Computed values

compound, space group, system, functional, atomic volume [Å³ per atom], experiment
Ga2NP, P3m1, -1.2% biaxial strain in the (10-10) plane, DFT (r2SCAN), 15.4, -
cubic CdPtSn, F-43m, -, r2SCAN+SOC, 21.6, -
orthorhombic silicon carbide, Pnnm, 3 GPa, DFT-PBEsol, 10.7, SiC (R3m) at ambient pressure: volume = 10.35 Å³/atom (diffraction)
tetragonal Hf2Pt2GaSb, I-42d, -, revPBE0, 20.6, -
orthorhombic CsIn2, Imma, -, hybrid DFT (HSE06), 37.2, -
B2 cesium bromide, -, -, DFT-PBEsol, 38.3, -
KTlPdClBr3, Pm, -, rev-vdW-DF2, 32.9, -
B2 PdAl, -, -, MACE-MPA-0 (machine-learned potential), 14.4, -